Simulation summary

DFT (r2SCAN) run on (10-11) Sr₃CoIrO₆ surface in R-3c, top layer Sr, then O, from the bulk band edges finished: electron affinity = 2.91 eV
r2SCAN+rVV10 run on (010) WMoS₄ surface in Amm2, top layer 2 S, then WMo, from the bulk band edges finished: electron affinity = 4.32 eV
hybrid DFT (HSE06) run on (001) In₃GaN₄ surface in Cm, top layer a half-occupied layer of In, then In and N, from the bulk band edges finished: electron affinity = 3.87 eV
hybrid DFT (HSE06) run on Cs2NaMnF6 in C2/m, (100) surface, ending in Cs over F and Cs, from the bulk band edges finished: electron affinity = 2.27 eV
hybrid DFT (HSE06) run on (10-11) copper barium tin sulfide surface in P3₁21, top layer a half-occupied layer of Ba, then S, from the bulk band edges finished: electron affinity = 2.75 eV [experiment: BaCu2SnS4 (P3121): electron affinity = 3.28 eV (film, UPS and inverse photoemission)]
hybrid DFT (HSE06) run on ThTi2O6 in C2/c, (110) surface, ending in O over O and Ti, from the bulk band edges finished: electron affinity = 3.74 eV
r2SCAN+rVV10 run on Ag2GeTe3 in Cc, (11-1) surface, ending in Te over Te and AgGe, from the bulk band edges finished: electron affinity = 4.72 eV
hybrid DFT (HSE06) run on (001) MgZrNi₂Bi₂ surface in I-42d, top layer a half-occupied layer of Ni, then MgZrBi₂, from the bulk band edges finished: electron affinity = 3.39 eV